Compound	Space group	Case	Theory	Orientationally averaged κph at T = 300 K from the BTE with MLIP force constants [W/(m·K)]	BTE-calculated κ_latt in the direction of easiest heat flow at 300 K (ML interatomic potential) [W/(m·K)]	Lowest directional lattice thermal conductivity at 300 K from the Boltzmann transport equation with a machine-learning interatomic potential [W/(m·K)]	max/min LTC anisotropy at 300 K (MLIP-BTE)	Mean phonon thermal conductivity κph at 300 K for isotopically pure material (Boltzmann transport, machine-learned force field) [W/(m·K)]	avg. phonon linewidth/frequency (300 K, BTE, ML potential) [%]	expt.
Pt₃Ba₂O₈	R3̄m	temperature: 300	Boltzmann equation in PET-MAD, on a structure that the potential relaxed and DFT didn't	10.07	11.60	7.02	1.65	10.13	1.0	-
TaGa₂Zn₂N₅	Imm2	temperature: 300, grain: 20	Boltzmann equation in PET-OMAD (on a structure that the potential relaxed and DFT didn't)	35.30	46.90	27.2	1.72	37.60	0.6	-
SrBeF₄ (strontium fluoroberyllate)	I4₁/a	temperature: 300	Boltzmann equation in PET-MAD, on a structure that the potential relaxed and DFT didn't	2.72	3.04	2.07	1.47	2.72	3.6	-
KCd2Zn2P3	R-3m	temperature: 300	Boltzmann equation in PET-MAD, on a structure that the potential relaxed and DFT didn't	2.34	3.05	0.91	3.37	2.39	3.8	-
Ag2Hg2GeO4	C2	temperature: 300	Boltzmann equation in PET-MAD, on a structure that the potential relaxed and DFT didn't	2.32	2.71	2.10	1.29	2.33	3.9	-
KSbP₂O₈	R3̄	temperature: 300	Boltzmann equation in PET-MAD (on a structure that the potential relaxed and DFT didn't)	1.80	2.40	0.70	3.20	1.80	4.9	-
RuTiTe	F4̄3m	temperature: 300	Boltzmann equation in PET-MAD, on a structure that the potential relaxed and DFT didn't	18.60	18.60	18.6	1.00	19.78	0.3	-
SrZrB₂O₆	R3̄	temperature: 300	Boltzmann equation in PET-OMat, on a structure that the potential relaxed and DFT didn't	3.90	4.06	3.57	1.13	3.94	2.4	-
OsFeTiSi	P4/nmm	temperature: 300	Boltzmann equation in PET-OMat, on a structure that the potential relaxed and DFT didn't	17.37	18.97	14.17	1.34	18.08	0.5	-
ZrI2	P63/mmc	temperature: 300	Boltzmann equation in PET-MAD, on a structure that the potential relaxed and DFT didn't	8.28	12.13	0.58	20.74	8.33	0.8	-
Sn₃Co₂Te₃	R3̄	temperature: 300	Boltzmann equation in PET-MAD, on a structure that the potential relaxed and DFT didn't	6.34	6.67	6.17	1.08	6.55	0.5	CoSn1.5Te1.5 (alloy, ternary skutterudite, rhombohedral, R-3): thermal conductivity = 0.6 W/(m K) (300 K)
NbCuSe₂	P6₃mc	temperature: 300	Boltzmann equation in PET-OMAD (on a structure that the potential relaxed and DFT didn't)	4.10	4.40	3.40	1.31	4.10	3.7	-
Zn₂CsSb₂	C2/m	temperature: 300	Boltzmann equation in PET-MAD, on a structure that the potential relaxed and DFT didn't	0.67	1.29	0.29	4.50	0.68	4.8	-
Ba₃GeO	Pnma	temperature: 300	Boltzmann equation in PET-MAD, on a structure that the potential relaxed and DFT didn't	1.11	1.24	1.02	1.22	1.11	5.6	thermal conductivity = 0.77 W/(m K) (polycrystal, 80.4% dense, 300 K, less the electrons' part, laser flash)
TiMg₃N₃F	R3m	temperature: 300	Boltzmann equation in PET-MAD, on a structure that the potential relaxed and DFT didn't	6.31	6.80	6.06	1.12	6.40	3.7	-
SrBa₂I₄Cl₂	Pm	temperature: 300	Boltzmann equation in PET-MAD, on a structure that the potential relaxed and DFT didn't	0.47	0.52	0.42	1.22	0.47	6.5	-